Calculated properties

Cu5FeGa4Rh2O13 (space group P-6m2) by r2SCAN+U -> volume 11.2 A^3/atom
Ti7Mn8Al (space group Pm-3m) by r2SCAN -> volume 13.8 A^3/atom
CdBr2 (space group Pnnm) by HSE06 -> calculated direct band gap 3.20 eV; vs experimental value: CdBr2 (R-3m): band gap = 4.5 eV
BaSrGa2Se5 (space group Pca21) by r2SCAN -> crystal density 4.67 g/cm^3, energy relative to competing phases 107 meV/atom, cohesive energy (E<sub>coh</sub>) 3.88 eV per atom
SrLa2CuO5 (space group C2/m) by r2SCAN -> magnetization M 0.00 μB per atom
Fe4GeO8 (space group P-6m2) by r2SCAN+U -> energy gain of the lowest magnetic state found (collinear or noncollinear) over the trial's own order 18.8 meV per magnetic atom, frozen-geometry noncollinear (NCL) energy gain 22.5 meV per magnetic atom, ∠(S<sub>i</sub>, S<sub>j</sub>) for the closest spins that are neither parallel nor antiparallel 120 degrees, noncollinear (NCL) energy gain ΔE vs. the lowest collinear (CL) state 18.8 meV per magnetic atom, noncoplanar stabilization energy relative to the most stable coplanar or collinear spin configuration 0.0 meV per magnetic atom, E<sub>FM</sub> − E<sub>min</sub> (minimum over collinear and non-collinear orders) 245 meV per magnetic atom
LiCuVF<sub>7</sub> (space group C2/c, monoclinic) by r2SCAN+U -> calculated direct band gap 1.13 eV
BF<sub>3</sub> (space group P2<sub>1</sub>2<sub>1</sub>2<sub>1</sub>, orthorhombic) by r2SCAN+rVV10 -> volume 12.0 A^3/atom; vs experimental value: BF3 (P-1): volume = 14.54 Å³/atom (diffraction)
ZrTiO4 (space group P2/c) by r2SCAN -> bulk modulus 203 GPa; vs experimental value: ZrTiO4 (columbite-type (alpha-PbO2), disordered cations, Pbcn): bulk modulus = 144 GPa (ceramic, 300 K, high-pressure x-ray diffraction)
MnCr<sub>2</sub>O<sub>8</sub> (space group P-3, trigonal) by r2SCAN+U+rVV10 -> G 28 GPa, Young's modulus (Y) 65 GPa
Sr<sub>2</sub>LaMn<sub>2</sub>FeO<sub>9</sub> (space group P-3c1, trigonal) by r2SCAN+U -> volume 11.4 A^3/atom
BaKr<sub>2</sub>F<sub>6</sub> (space group C2/m, monoclinic) by r2SCAN -> magnetization M 0.00 μB per atom
TiSe<sub>2</sub> (space group R-3m, rhombohedral) by r2SCAN+rVV10 -> magnetization M 0.00 μB per atom
Co2Sn3Te3 (space group R-3) by r2SCAN -> magnetization M 0.00 μB per atom
ZnNi<sub>3</sub>S<sub>4</sub> (space group Pmn2<sub>1</sub>, orthorhombic) by r2SCAN+rVV10 -> heat of formation -0.59 eV per atom
Mn<sub>3</sub>WO<sub>6</sub> (space group R-3, rhombohedral) by r2SCAN+U -> G 49 GPa, Young's modulus (Y) 133 GPa